Computed values

gallium(II) sulfide (GaS) (R-3m), (0001) plane strained biaxially by -1.2% / SevenNet-0+D3(BJ) (machine-learned potential) (remark: without LO-TO splitting) / highest optical phonon frequency at Γ 346 cm^-1; vs experiment: GaS (3R rhombohedral R-3m): highest zone-centre phonon = 362 cm⁻¹ (film, Raman)
MoCo (R-3m), (0001) plane strained biaxially by -1.5% / GGA-PBE / cell volume per atom 13.1 Å³/atom
AgCu5Sb2 (Amm2), (001) plane strained biaxially by +1% / GGA-PBE / distance from antimony to the furthest atom in its first coordination sphere 3.236 Å / perpendicular strain ε⊥ along the (001) normal -1.791 %
Mg4CdZnAs4 (Pm) / HSE06@PBE / calculated Eg (direct) 1.127 eV
Na3FeO4 (Pmn21), +1.6% biaxial strain in the (001) plane / MACE-MPA-0 (machine-learned potential) / strain-induced change in total energy 1.481 meV atom⁻¹ / average in-plane stress (tensile positive) 1.092 GPa
Zr2SSe3, sheet, on the lattice of Sn2SSe3 / LDA (remark: doubtful) / E_vac − E_CBM 5.45 eV
rock-salt germanium monoselenide (Fm-3m) / GGA-PBEsol / crystal density 5.862 g/cm3 / average distance from each atom to its closest neighbor 2.780 Å / lattice parameter a 5.559 Å / mean distance between the selenium site and the 6 closest atoms 2.780 Å; vs experiment: a = 5.73 Å (high-temperature cubic B1); GeSe (Pnma): density = 5.6 g/cm³
PtCoO2 delafossite / r²SCAN / near-Fermi-level density of states (DOS, window half-width ≈ 0.2 eV) 0.131 states/eV per atom
YMn12B6 (R-3m) / GGA-PBE / magnetic moment per atom 0.60 μ_B/atom
LaNi4Au (P-6m2), on the lattice of LaNi4Cu / optB88-vdW / near-Fermi-level density of states (DOS, window half-width ≈ 0.2 eV) 0.900 states/eV per atom / spin polarisation near the Fermi level -36.35 % / maximum spin magnetic moment on a single atom 0.236 Bohr magnetons
Mo2Pt3 (P-3m1), keeping the Mo2Ru3 lattice / PW91 / near-Fermi-level density of states (DOS, window half-width ≈ 0.2 eV) 1.305 states/eV per atom
TaNbC2 (Cm) / GGA-PBE / E_form -0.64 eV/atom
Sr4V2Fe7O17 (C2) / r²SCAN / magnetic moment per atom 0.27 μ_B/atom
MgCdW2O6 (Pmn2_1) / GGA-PBEsol / E_form -1.81 eV/atom
Mg2PdAl (F-43m) / vdW-DF / E_form -0.41 eV/atom
Ni2InAs (Pmn2_1) / LDA / crystal density 8.912 g/cm3 / average distance from each atom to its closest neighbor 2.385 Å / lattice parameter a 3.344 Å / cell length b 5.945 Å / cell parameter along the c axis 5.757 Å / mean distance between the nickel site and the 9 closest atoms 2.548 Å
Mg3Ag2S4 (P-43m) / GGA-PBEsol / electron effective mass 0.14 m0
Mo3ReS8 (Imm2), ε_[100] = -0.75%, uniaxial / PBE+D3(BJ) / distance from molybdenum to the furthest atom in its first coordination sphere 2.441 Å / average lateral strain 0.165 %
ZrTaSe2Te2 (P2/m) / GGA-PBEsol (remark: without LO-TO splitting) / highest optical phonon frequency at Γ 242 cm^-1
indium monotelluride (InTe) (C2/m), (001) plane strained biaxially by -3% / PBE+D3(BJ) / distance from tellurium to the furthest atom in its first coordination sphere 2.890 Å / perpendicular strain ε⊥ along the (001) normal 7.003 %
K2MgZnH6 (Fm-3m), keeping the Rb2MgZnH6 lattice / GGA-PBE / calculated VBM–CBM gap 0.33 eV
scandium mononitride (ScN) (P6_3/mmc), starting model isostructural with NiAs / LAK / energy difference ΔE vs. the rock salt (B1) structure 331.9 meV atom⁻¹
ScTeCl, sheet, +2% uniaxial strain along a shortest lattice vector, other dimensions held / r²SCAN / calculated Eg (direct) 2.384 eV
MgPbO2 (Amm2) / GGA-PBEsol / calculated VBM–CBM gap 0.71 eV